Calculated properties

According to WC, RbK2TlI4 in P2/m has a cell volume per atom of 43.9 A^3/atom.
At the HSE06 level, Mo5NbW2 in C2/m, monoclinic shows a cell volume per atom of 15.8 A^3/atom.
According to r2SCAN, NbPt2 in Immm, orthorhombic (-0.8% biaxial strain in the (001) plane) has a cell volume per atom of 15.7 A^3/atom. Measurements on unstrained NbPt2 (Immm) find a volume of 15.60 Å³/atom (diffraction).
According to HSE06, Hf3InTi in Imm2, orthorhombic (+2% uniaxial strain along [100]) has a cell volume per atom of 21.4 A^3/atom.
At the r2SCAN level, In5Al3As4Sb4 in R3m shows a cell volume per atom of 29.6 A^3/atom.
According to LDA, hcp Au in P63/mmc (+0.5% uniaxial strain along [11-20]) has a cell volume per atom of 16.9 A^3/atom. Experimentally, unstrained Au (P63/mmc) has a volume of 17.77 Å³/atom (diffraction).
At the HSEsol level, Sr2RuGa in R3m (at 1.5 GPa) shows a cell volume per atom of 30.3 A^3/atom.
According to SevenNet-l3i5 (machine-learned potential), half-Heusler AsLiZn (-2% uniaxial strain along [110]) has a cell volume per atom of 17.6 A^3/atom.
At the r2SCAN level, Mg2Cu3S4Te in R3m (+3% uniaxial strain along [0001]) shows a cell volume per atom of 21.2 A^3/atom.
According to N12, Hg2Al in P21/m has a cell volume per atom of 21.6 A^3/atom.
According to r2SCAN, CdS in P42/mnm, tetragonal has a cell volume per atom of 26.7 A^3/atom. Experiment gives CdS (F-43m) a volume of 24.81 Å³/atom (diffraction).
According to HSE06, Ga3Ge4Pt4Ti in P-43m, cubic has a cell volume per atom of 17.6 A^3/atom.
According to r2SCAN, ordered In0.25Ga0.75N in Amm2, orthorhombic (+1% biaxial strain in the (001) plane) has a cell volume per atom of 12.6 A^3/atom.
According to PBEsol, Cd2MgO5Zn2 in R3m, rhombohedral (-2% biaxial strain in the (10-10) plane) has a cell volume per atom of 13.2 A^3/atom.
At the r2SCAN level, L12 CrPd3 (-1% uniaxial strain along [001]) shows a cell volume per atom of 14.7 A^3/atom.
At the LDA level, InIrNiSc in F-43m, cubic shows a cell volume per atom of 15.4 A^3/atom.